Simulation summary

We ran BEEF-vdW on Y2ZnGe (space group I-4m2) and found that its volume is 23.6 Å³ per atom.
When MoCeC₂ (space group Pnma) is calculated with r2SCAN meta-GGA, the density is 7.99 g/cm³, the energy above competing phases is -6 meV/atom, the cohesive energy is 6.54 eV/atom and the states at Fermi level is 0.40 per eV per atom.
When SnSb2Te4 (space group R3m) is calculated with r2SCAN+rVV10, the density is 6.34 g/cm³, the energy above competing phases is 8 meV/atom, the cohesive energy is 2.89 eV/atom and the states at Fermi level is 0.02 per eV per atom. Experimentally, SnSb2Te4 (trigonal, R-3m) has a density of 6.493 g/cm³ (calculated from lattice parameters).
When Zn₄Rh₅Lu (space group Cmmm) is calculated with r2SCAN meta-GGA, the volume is 14.3 Å³ per atom.
We ran DFT (PBE) on L12 Al₃Sc and found that its energy of formation is -0.45 eV per atom. Measurements on it find a formation enthalpy of -174 kJ/mol (L12 ordered cubic, 300 K).
We ran r2SCAN meta-GGA on Li2PrPb6 (space group F-43m) and found that its energy of formation is -0.23 eV per atom.
When ZnBiO₂Cl (space group P4mm) is calculated with HSE06 hybrid DFT, the calculated least direct gap is 4.17 eV.
When USrRa₄O₈ (space group C2/m) is calculated with r2SCAN meta-GGA, the net moment is 0.00 μB per atom.
We ran r2SCAN meta-GGA on ScRbS₂ (space group R-3m) and found that its density is 3.32 g/cm³ and its cohesive energy is 4.67 eV/atom.
When BiTe (space group P-3m1) is calculated with r2SCAN+rVV10, the bulk modulus is 32 GPa.
When WScC₂ (space group R-3m) is calculated with DFT (PBE), the density is 9.40 g/cm³, the energy above competing phases is -72 meV/atom, the cohesive energy is 7.45 eV/atom and the states at Fermi level is 0.42 per eV per atom.
We ran r2SCAN meta-GGA on InEu₃O (space group Pm-3m) and found that its largest atomic moment is 6.67 μB, its magnetisation is 0.00 T, its size of the spin polarisation at Fermi level is 0.0 % and its lead of parallel spins over the best other order is -1 meV per magnetic atom.